Calculated properties

formula, symmetry, system, method, remark, result, experimental value
ferroelectric RbH2PO4, Fdd2, -, "diffusion Monte Carlo on cohesion (with LDA's fixed nodes, against r2SCAN)", -, ΔE_coh (DMC − DFT) 0.01 eV/atom, -
V₄SiC₂, Cmcm, -, DFT-r2SCAN, -, G 127 GPa; modulus of elasticity 324 GPa, -
Ti8O13, C2/m, -, DFT-r2SCAN, the magnetic order is undecided, net spin moment 0.06 μ_B/atom, -
Tl3S2, Pm, (10-2) surface, r2SCAN+rVV10, -, γ_surf 0.33 J/m^2, -
UV₂O₆, P-31m, -, DFT-r2SCAN, -, density ρ 7.01 g/cm^3; E_hull (compound itself excluded from the hull) 1 meV atom⁻¹; cohesive energy per atom 6.55 eV/atom, -
c-BAs, -, -, r2SCAN+rVV10, -, K_0 143 GPa, bulk modulus = 148 GPa (zinc blende)
LiBiCl₄, Cmmm, -, r2SCAN+rVV10, -, net spin moment 0.00 μ_B/atom, -
K2Zr2O5, Pnna, -, r2SCAN+U, -, density ρ 4.10 g/cm^3; E_hull (compound itself excluded from the hull) 13 meV atom⁻¹, "density = 4.08 g/cm³ (β, single crystal, X-ray density)"